Simulation summary

| compound | symmetry | case | theory | remark | result | experiment |
|---|---|---|---|---|---|---|
| Co2Si-type Ni2Ge | - | - | DFT (r2SCAN) | - | E_f -0.3 eV atom⁻¹ | formation enthalpy -110.1 kJ/mol, or -0.3804 eV/atom |
| Nb2W3 intermetallic | R-3m | - | MN15-L | - | density of states within about 0.2 eV of the Fermi energy 0.490 states/eV per atom | - |
| K2TiN2 (potassium titanium nitride) | P-3m1 | biaxial ε∥ = -1.2%, (0001) plane | DFT (r2SCAN) | - | out-of-plane strain ε⊥ for the (0001) orientation 0.226 % | - |
| K4PdP2 (potassium palladium phosphide) | R-3m | - | DFT (PBEsol) | - | E_f -0.3 eV atom⁻¹ | - |
| C8H5FN2O6 | P-1 | - | v2-sregTM | - | calculated E_gap 2.7 eV | - |
| PbGe3S4 | Pmmm | - | SevenNet-0 (machine-learned potential) | - | lowest zone-centre optic mode frequency (negative when imaginary) -194.2 cm^-1 | - |
| Sr3N2 (strontium nitride) | C2/m | under uniaxial strain of +3% in the [100] direction | DFT (PBEsol) | - | average electron effective mass 0.22 m₀ | - |
| SiP2O6F2 | P-3 | biaxial ε∥ = +1.5%, (0001) plane | MACE-MPA-0+D3(BJ) (machine-learned potential) | - | average volume per atom 13 Å³/atom | - |
| ZrPt5Co2 intermetallic | I4/mmm | AFM, alternating (100) planes | DFT (r2SCAN) | - | magnetic moment per atom 0.0 μB/atom | - |
| IrMn | P4/mmm | +1% biaxial strain in the (001) plane | PBEsol+SOC | - | density of states within about 0.4 eV of the Fermi energy 0.991 states/eV per atom; largest local spin magnetic moment μ_spin 2.147 Bohr magnetons; largest absolute orbital contribution to an atom's magnetic moment 0.067 Bohr magnetons | - |
| MgTiBr6 | R-3 | - | DFT (LDA) | doubtful: it includes the strain energy of another functional's geometry | E_f -1.6 eV atom⁻¹ | - |
| Ni2CuAl3 intermetallic | P3m1 | - | DFT (r2SCAN) | - | compression modulus 138 GPa | - |
| FeCoPtPd intermetallic | Pmmm | - | r2SCAN-L | doubtful: it includes the strain energy of another functional's geometry | E_f -0.1 eV atom⁻¹ | - |
| Sn3Sb2Se6 | P-31m | - | DFT (r2SCAN) | - | calculated E_gap 0.0 eV | - |
| GaAl3BP5 | R3m | - | PET-MAD-S 1.6 (machine-learned potential) | - | lowest zone-centre optic mode frequency (negative when imaginary) 70.21 cm^-1 | - |
| CrB-type VB | Cmcm | under uniaxial strain of -1.5% in the [100] direction | DFT (PBEsol) | - | average volume per atom 9 Å³/atom | unstrained VB (Cmcm): volume 9.16 Å³/atom (295 K, diffraction) |
| Cs4RbCuSb2 (cesium rubidium copper antimonide) | R-3m | under uniaxial strain of -1% in the [1-100] direction | hybrid DFT (HSE06) | - | calculated E_gap 1.2 eV | - |
| Mg2TaN3 (magnesium tantalum nitride) | Cmce | - | WC | - | hole conductivity effective mass (directional harmonic mean) 1.254 m₀ | - |
| NaCaP (sodium calcium phosphide) | F-43m | - | DFT (PBEsol) | - | ε(0) 10 | - |
| Ga3AlPAs3 | P3m1 | biaxial ε∥ = -1%, (10-10) plane | BLYP | - | calculated minimum direct band gap 0.919 eV | - |
| Sc2MnGeO6 | R3 | - | DFT (r2SCAN) | - | average volume per atom 11 Å³/atom | - |
| In6PAs5 | C222 | - | DFT (r2SCAN) | - | d_max from In to its first coordination shell 2.646 Å | - |
| CuAlTiSe4 (copper aluminum titanium selenide) | I-4 | - | DFT (PBEsol) | - | shear modulus (VRH average) 15.49 GPa; polycrystalline Young's modulus (Hill) 40.57 GPa; elastic modulus C11 48.05 GPa; elastic modulus C12 22.27 GPa; elastic modulus C13 31.81 GPa | - |
| MgZrGa6 | Cm | - | DFT (PBEsol) | doubtful | total energy with respect to the P4/mmm-ordered phase -2.073 meV per atom | - |
| Ba4AgYO6 (barium silver yttrium oxide) | Cmcm | 20 GPa | DFT (r2SCAN) | - | unit cell dimension a 13.33 Å; unit cell dimension b 5.432 Å; cell parameter along the c axis 10.40 Å; D_calc 7.424 g/cm^3; average distance from each atom to its closest neighbor 2.239 Å; average nearest-neighbor distance at the 4-coordinate Y site 2.119 Å | - |
| HfMnCoRh intermetallic | F-43m | under uniaxial strain of +1% in the [001] direction | DFT (r2SCAN) | - | density of states within about 0.2 eV of the Fermi energy 0.313 states/eV per atom; average Fermi velocity 4.774 10⁵ m/s; spin polarisation near the Fermi level 67.08 %; largest local spin magnetic moment μ_spin 3.851 Bohr magnetons; energy relative to the unstrained structure 0.456 meV per atom; stress along the uniaxial loading direction (positive for tension) 1.055 GPa | - |
| Rh2O3(II)-type Fe2O3 | - | +1% strain along the [100] axis, no transverse cell relaxation | DFT (PBEsol) | doubtful | energy relative to the unstrained structure 1.293 meV per atom; stress along the uniaxial loading direction (positive for tension) 5.142 GPa | - |
| TaP (tantalum phosphide) | I4_1md | +3% biaxial (100) strain at constant perpendicular cell length | vdW-DF-cx | - | energy relative to the unstrained structure 38.75 meV per atom; mean in-plane stress (negative in compression) 12.45 GPa | - |
| Ga4N3P | R3m | 2 GPa | DFT (r2SCAN) | - | volume change -1.306 % | - |
| SrMgAuSi2 (strontium magnesium gold silicide) | I-4m2 | - | DFT (PBEsol) | - | average volume per atom 20 Å³/atom | - |
| C4H3F2N | Pbca | - | DD-RSH-CAM | - | calculated minimum direct band gap 6.779 eV | - |
| Pb2Sn2S3Se | R-3m | - | hybrid DFT (HSE06) | doubtful: it includes the strain energy of another functional's geometry | E_f -0.5 eV atom⁻¹ | - |